DFT results

| formula | symmetry | case | measured | theory | result |
|---|---|---|---|---|---|
| Ag2 Au1 Cs3 | No. 71 | - | - | DFT (PBE) | formation energy 0.0 eV per atom |
| monoclinic CoGeO3 | - | - | - | r2SCAN+U | magnetic moment 0.0 μB per atom |
| B3 Cs1 H8 | No. 63 | - | B3 Cs1 H8 (Ama2): volume 11.91 Å³/atom (diffraction) | r2SCAN meta-GGA | volume 12 Å³ per atom |
| Be2(SO4)F2 | I-42d | - | - | DFT (PBE) | volume 13 Å³ per atom |
| Fe4 Mg1 Mn1 O8 | No. 12 | - | - | r2SCAN+U | volume 11 Å³ per atom |
| Pb1 Pd2 Sr5 | No. 140 | - | - | r2SCAN meta-GGA | formation energy -0.6 eV per atom |
| Ge1 K2 O6 Te1 | No. 146 | - | - | r2SCAN+rVV10 | formation energy -1.7 eV per atom |
| MnWN2 | Pbcm | - | - | r2SCAN meta-GGA | volume 10 Å³ per atom |
| Fe6 Ge6 Li1 | No. 191 | transition: Néel | - | PBE force theorem | Curie-Weiss temperature by the force theorem 738 K; magnon bandwidth by the force theorem 454 meV; magnon speed by the force theorem 30.0 km/s |
| Br1 Gd1 I1 | No. 160 | - | - | r2SCAN+rVV10 | density 6.09 g/cm³; cohesive energy 4.15 eV/atom |
| Cr1 Li2 O4 | No. 146 | - | Cr1 Li2 O4 (R-3): volume 12.68 Å³/atom (diffraction) | DFT (PBE) | volume 17 Å³ per atom |
| Tl2HgGeS4 | I-42m | - | - | HSE06+D3 | formation energy -0.4 eV per atom |